{"compound": "B2 CuZn", "system": "spin-unpolarized", "expt.": "CuZn (Pm-3m): band gap 0 eV (metallic, no gap)", "method": "r2SCAN+rVV10", "calculated energy gap [eV]": 0.00}
{"compound": "langasite Ba₃Fe₃NbSi₂O₁₄", "method": "DFT-HSE06", "calculated energy gap [eV]": 4.06}
{"compound": "Rb₂In₂B₂P₄O₁₆(OH)₂", "space_group": "#2", "method": "DFT-HSE06", "calculated energy gap [eV]": 6.26}
{"compound": "Pb3Bi2Se6", "space_group": "R-3m", "method": "HSE06+D3", "calculated energy gap [eV]": 0.68}
{"compound": "ErInTe₂", "space_group": "#166", "method": "DFT-HSE06", "remark": "4f levels left out", "calculated energy gap [eV]": 0.21}
{"compound": "Bi2Al4O9", "space_group": "Pbam", "method": "G0W0 with spin-orbit coupling", "calculated energy gap [eV]": 4.82}
{"compound": "delafossite CuAlO₂", "space_group": "#166", "method": "DFT-HSE06", "calculated energy gap [eV]": 3.49}
{"compound": "K₂ZnS₂", "space_group": "#72", "expt.": "optical gap 3.9 eV (powder, diffuse reflectance)", "method": "DFT-HSE06", "calculated energy gap [eV]": 3.81}
{"compound": "CaSiP₂", "space_group": "#92", "method": "an optimally tuned hybrid", "calculated energy gap [eV]": 1.87}
{"compound": "Rb₂AgAsS₄", "space_group": "#2", "method": "an optimally tuned hybrid with spin-orbit coupling", "calculated energy gap [eV]": 3.64}
{"compound": "forsterite (Mg₂SiO₄)", "expt.": "band gap 8.8 eV (forsterite, 298 K, approximate value)", "method": "DFT-HSE06", "calculated energy gap [eV]": 6.73}
{"compound": "Pr₂₄Mg₇Ga", "space_group": "#123", "system": "spin-unpolarized", "method": "DFT-r2SCAN", "remark": "4f levels left out", "calculated energy gap [eV]": 0.00}
{"compound": "CsDyS2", "space_group": "P63/mmc", "method": "DFT-HSE06", "remark": "4f levels left out", "calculated energy gap [eV]": 3.07}
{"compound": "Cs2SrI4", "space_group": "I4/mmm", "method": "DFT-HSE06", "calculated energy gap [eV]": 4.65}
{"compound": "chalcopyrite CdGeP₂", "space_group": "#122", "expt.": "band gap 1.8 eV", "method": "DFT-r2SCAN", "calculated energy gap [eV]": 1.25}
{"compound": "Ca₇Ag₁₆SnSe₁₆", "space_group": "#164", "method": "r2SCANh", "calculated energy gap [eV]": 1.38}
{"compound": "Ho2MgTe4", "space_group": "Fd-3m", "method": "DFT-HSE06", "remark": "4f levels left out", "calculated energy gap [eV]": 1.26}
{"compound": "Li₁₇Ag₃Sn₆", "space_group": "#157", "method": "r2SCAN+rVV10", "calculated energy gap [eV]": 0.00}
{"compound": "loellingite FeAs₂", "expt.": "band gap 0.2 eV (marcasite)", "method": "DFT-HSE06", "calculated energy gap [eV]": 1.31}
{"compound": "NbIrZn", "space_group": "#62", "method": "DFT-r2SCAN", "calculated energy gap [eV]": 0.00}
{"compound": "HgIn4P4S", "space_group": "R3m", "method": "an optimally tuned hybrid with spin-orbit coupling", "calculated energy gap [eV]": 1.13}
{"compound": "Sc₂Mo₂C₃", "space_group": "#12", "method": "DFT-r2SCAN", "calculated energy gap [eV]": 0.00}
{"compound": "Gd₁₁YAl₂₀O₄₈", "space_group": "#22", "method": "DFT-HSE06", "calculated energy gap [eV]": 5.98}
{"compound": "CdZn2S3", "space_group": "C2221", "method": "DD-r2SCANH with spin-orbit coupling", "calculated energy gap [eV]": 3.33}